Task: estimate the PBE0@PBE result for Al1 Ga2 P3 (space group Cm) (ordering with Cm symmetry, 39% of pairs unlike).
Answer: theoretical smallest valence-to-conduction band gap at the same k-point 2.998 eV

Q: What does PET-OMat-S (machine-learned potential) give for F6 Ti1 Y1 (space group Fm$\bar{3}$m)?
A: The cell volume per atom is 18 Å3/atom.

Task: estimate the r2SCAN meta-GGA result for Ag5 Al2 (space group P$\bar{1}$).
Answer: cell volume per atom 17 Å3/atom

Q: What does PET-OMat-S (machine-learned potential) give for Al7 Mn2 Ni2 (space group C2/m)?
A: The G$_{Hill}$ is 71.58 GPa, the Young's modulus E in the Hill approximation is 181.8 GPa, the Poisson's ratio (Hill) is 0.270, the aggregate compressional wave velocity V$_P$ is 7.023 km/s, the aggregate shear-wave velocity V$_S$ is 3.944 km/s and the θ$_D$^el is 546.7 K.

Q: What does GGA-PBEsol give for Ca1 Cu1 O1 Se1 (space group P4/nmm)?
A: The cell volume per atom is 19 Å3/atom.

Task: estimate the HSE12 result for Ag1 Al1 Hf1 Ni1 (space group F$\bar{4}$3m).
Answer: theoretical energy band gap 0.0 eV

Task: estimate the r2SCAN+rVV10 result for Pt6Ga8Si (space group R-3).
Answer: cell volume per atom 16 Å3/atom

Q: What does MACE-MPA-0 (machine-learned potential) give for LaGaO (space group P4/nmm)?
A: The min. optical phonon freq. at Γ (imag. as negative) is 28.80 cm^-1.

Task: estimate the r2SCAN meta-GGA result for Ag3 Ir2 Sc3 (space group P$\bar{6}$2m).
Answer: a-axis lattice constant 7.299 Å, unit cell dimension c 3.183 Å, mass density 9.530 g/cm3 and ⟨d$_{NN}$⟩ 2.755 Å

Task: estimate the r2SCAN meta-GGA result for Al2 In2 P5 Sb1 (space group I$\bar{4}$m2) (keeping the In$_2$GaAl$_2$P$_5$ lattice).
Answer: ⟨d$_{NN}$⟩ 2.416 Å and average of the 4 shortest interatomic distances from the Sb site 2.620 Å

Q: What does CAM-B3LYP give for Sr2TiPbO6 (space group R-3)?
A: The theoretical smallest valence-to-conduction band gap at the same k-point is 6.504 eV.

Task: estimate the HSE06 hybrid DFT result for C2 Sc1 (space group C2/c).
Answer: ΔH$_f$ -0.2 eV per atom

Q: What does WC give for P1 S1 U1 (space group P4/nmm)?
A: The net magnetization is 0.7 μB/atom.
As measured, P1 S1 U1 (P4/nmm) has a saturation moment per atom of 0.3433 μB (single crystal, 20 K, vibrating-sample magnetometry).

Task: estimate the r2SCAN meta-GGA result for Al2 Ga1 In3 N6 (space group Cm) (remark: doubtful).
Answer: hole conductivity effective mass (directional harmonic mean) 0.397 mₑ

Q: What does r2SCAN+D3(BJ) give for Hf1 O5 Se1 Zr1 (space group Pm) (remark: doubtful)?
A: The hole conductivity effective mass (directional harmonic mean) is 0.663 mₑ.

Q: What does BEEF-vdW give for Mo4CoGaS8 (space group F-43m)?
A: The D(E) averaged from about 0.4 eV below to about 0.4 eV above E$_F$ is 0.439 states/eV per atom, the spin polarisation near the Fermi level is -32.73 % and the maximum site-projected spin moment is 0.784 Bohr magnetons.

Q: What does r2SCAN meta-GGA give for Mg1 Se3 Si1 (space group C2/c)?
A: The theoretical smallest valence-to-conduction band gap at the same k-point is 2.049 eV.

Q: What does GGA-PBEsol give for Zr4VCrN6 (space group C2/m)?
A: The net magnetization is 0.1 μB/atom.

Task: estimate the r2SCAN meta-GGA result for La2 O2 Y1 (space group I4/mmm).
Answer: cell volume per atom 29 Å3/atom

Q: What does GGA-PBEsol give for Co3 Fe3 Mn1 Pt1 (space group P4mm) (under biaxial strain of -2% in the (001) plane) (remark: not the ground state)?
A: The net magnetization is 1.9 μB/atom.

Task: estimate the MS0 result for B1 Li1 Se2 (space group I$\bar{4}$2d) (-1.5% [001] uniaxial strain).
Answer: E$_{onset}$ (α = 10 μm⁻¹) 4.477 eV, optical reflectance for 589 nm light 18.39 %, refractive index at 589 nm 2.502, absorption index k at 589 nm 0.000, refractive index at 193 nm 2.966 and absorption index k at 193 nm 2.124

Q: What does MACE-MPA-0 (machine-learned potential) give for Zr5N4 (space group I4/m)?
A: The ΔH$_f$ is -1.6 eV per atom.

Q: What does PET-OMat-S (machine-learned potential) give for Ga5NAs3Sb (space group R3m) (remark: without LO-TO splitting)?
A: The highest-frequency Γ mode without LO–TO splitting is 546 cm^-1.

Q: What does HLE17 give for Ca2 O7 Sb2 (space group P2$_1$)?
A: The conduction-band effective mass is 0.69 mₑ.

Q: What does GGA-PBEsol give for Eu2O2Se (space group P-3m1) (+1.5% uniaxial strain along [11-20])?
A: The D(E) averaged from about 0.2 eV below to about 0.2 eV above E$_F$ is 1.931 states/eV per atom, the spin polarisation near the Fermi level is 98.65 %, the maximum site-projected spin moment is 6.113 Bohr magnetons, the energy difference ΔE with respect to the unstrained lattice is 1.218 meV/atom and the uniaxial stress σ (positive in tension) is 1.507 GPa.

Task: estimate the vdW-DF3-opt2 result for Ag1 As1 Sb2 Si2 (space group Cc).
Answer: theoretical energy band gap 0.0 eV

Q: What does OFR2 give for Mn2Cu3Ge (space group P63/mmc) (remark: not the ground state)?
A: The D(E) averaged from about 0.4 eV below to about 0.4 eV above E$_F$ is 0.584 states/eV per atom, the spin polarisation near the Fermi level is -40.27 % and the maximum site-projected spin moment is 3.805 Bohr magnetons.

Task: estimate the GGA-PBEsol result for Cd1 Ge1 O3 (space group R$\bar{3}$c) (pressurized to 10 GPa).
Answer: a-axis lattice constant 5.210 Å, unit cell dimension c 12.69 Å, mass density 7.785 g/cm3, ⟨d$_{NN}$⟩ 1.945 Å, shortest Ge nearest-neighbour distance 1.891 Å and longest Ge–neighbour distance in the first coordination sphere 1.891 Å
Experimentally, Cd1 Ge1 O3 (diopside type, C2/c) at ambient pressure has a density of 5.7 g/cm³ (direct density measurement).

Task: estimate the r2SCAN meta-GGA result for Ge3SiC2 (space group P1) (at 5 GPa).
Answer: D(E) averaged from about 0.2 eV below to about 0.2 eV above E$_F$ 0.060 states/eV per atom

Q: What does r2SCAN+rVV10 give for Cl2 Sn1 (space group Fm$\bar{3}$m)?
A: The ΔH$_f$ is -1.1 eV per atom.
Experiment gives Cl2 Sn1 (Pnma) a formation enthalpy of -325.1 kJ/mol, or -1.123 eV/atom (298 K, tabulated standard enthalpy of formation).

Q: What does r2SCAN-L give for Pb1 S1 (space group P6$_3$mc) (under biaxial strain of +2% in the (0001) plane)?
A: The hole conductivity effective mass (directional harmonic mean) is 0.529 mₑ.
As measured, unstrained Pb1 S1 (Fm-3m) has a hole mass of 0.1 m_e.

Q: What does WC give for As1 B4 P3 (space group P3m1) (shear strain of +3.6% between the [11$\bar{2}$0] and [1$\bar{1}$00] directions)?
A: The theoretical smallest valence-to-conduction band gap at the same k-point is 1.976 eV.